Calculated properties

Within HSE06, TlNaTeSe2 (Cmc2_1, no. 36) is found to have a calculated least direct gap of 1.07 eV.
Mg3MnO4 (Pm-3m) was studied in r2SCAN+U, where its calculated least direct gap equals 2.94 eV.
rubidium lead fluoride (R-3, no. 148) was studied in HSE06, where its calculated least direct gap equals 5.57 eV, its density equals 5.18 g/cm³ and its energy above competing phases equals -26 meV/atom.
MnAsO4·H2O (C2/c, no. 15) was studied in PBEsol, where its calculated least direct gap equals 1.17 eV.
Within HSE06, LiBi3O4Cl2 (Amm2) is found to have a calculated least direct gap of 3.95 eV.
alpha-strontium metatantalate was studied in HSE06, where its calculated least direct gap equals 4.91 eV and its calculated band gap with spin-orbit coupling equals 4.89 eV. Measurements on it find a band gap of 4.4 eV (orthorhombic) and a band gap of 4.4 eV (powder, diffuse-reflection absorption spectroscopy).
WSe3Br6 (P-1, no. 2) was studied in HSE06, where its calculated least direct gap equals 0.33 eV.
Within r2SCAN+U, GeVBr2Cl2 (I2_12_12_1, no. 24) is found to have a calculated least direct gap of 2.44 eV.
Within r2SCANh, rosiaite-type lead metaantimonate is found to have a calculated least direct gap of 3.78 eV, a density of 6.91 g/cm³ and an energy above competing phases of -82 meV/atom.
Within HSE06, alpha-hafnium nitride bromide is found to have a calculated least direct gap of 3.24 eV, a density of 6.45 g/cm³ and an energy above competing phases of -156 meV/atom.
LaLiTe2 (P3m1, no. 156) was studied in HSE06, where its calculated least direct gap equals 2.78 eV.
LaICl2 (Cmcm) was studied in HSE06, where its calculated least direct gap equals 3.78 eV.
Within HSE06, AlTlTe2 (I-4m2, no. 119) is found to have a calculated least direct gap of 1.71 eV.
CrSr2O3 (Cmcm, no. 63) was studied in r2SCAN+U, where its calculated least direct gap equals 2.01 eV.
AgCsAs2O6 (P1, no. 1) was studied in HSE06, where its calculated least direct gap equals 3.66 eV.
Pb2MnF6 (I4/mmm) was studied in r2SCAN+U, where its calculated least direct gap equals 2.29 eV.
AlSrSbTe4 (C2/m, no. 12) was studied in r2SCAN, where its calculated least direct gap equals 1.64 eV.
Within HSE06, Si2O7S (P4_12_12, no. 92) is found to have a calculated least direct gap of 7.44 eV, a density of 2.21 g/cm³ and an energy above competing phases of -20 meV/atom.
SiO2 (I4/mcm) was studied in HSE06, where its calculated least direct gap equals 7.39 eV. In experiments on SiO2 (P42/mnm), the optical gap is 8.75 eV (single crystal, 290 K, optical absorption threshold).
Within HSE06, HgPbF4 (P4/mmm, no. 123) is found to have a calculated least direct gap of 4.04 eV.
BiAsI2Br4 (P-1, no. 2) was studied in r2SCAN+D4, where its calculated least direct gap equals 2.64 eV.
Rb3Sb7 (R-3, no. 148) was studied in HSE06, where its calculated least direct gap equals 1.34 eV.
Within r2SCAN+rVV10, RbCuZrSe3 (Cmcm) is found to have a calculated least direct gap of 0.48 eV. Experimentally, RbCuZrSe3 (Cmcm) has a band gap of 0.95 eV (diffuse reflectance).
Within HSE06, Zr2Cs5Br2F11 (I4/mmm, no. 139) is found to have a calculated least direct gap of 5.40 eV.
TiCu2K2Se4 (P4_2/mcm, no. 132) was studied in HSE06, where its calculated least direct gap equals 2.31 eV.
CoCs2O3 (C2/m, no. 12) was studied in r2SCAN+U, where its calculated least direct gap equals 1.80 eV.
Within HSE06, CuLuCaSe3 (Cmcm, no. 63) is found to have a calculated least direct gap of 2.20 eV, a density of 6.26 g/cm³ and an energy above competing phases of -3 meV/atom.
V2O3 (C2/c) was studied in r2SCAN+U+rVV10, where its calculated least direct gap equals 0.84 eV. Experiment gives it a band gap of 0.75 eV (monoclinic, antiferromagnetic insulator, single crystal, optical conductivity).
InGaCm2O6 (P2_1/c, no. 14) was studied in HSE06, where its calculated least direct gap equals 4.40 eV.
Au4P2S6 (C2, no. 5) was studied in HSE06, where its calculated least direct gap equals 1.81 eV.
Si5TeO12 (C2, no. 5) was studied in r2SCAN, where its calculated least direct gap equals 4.40 eV.
PbLiF3 (Pm-3m, no. 221) was studied in HSE06, where its calculated least direct gap equals 5.27 eV.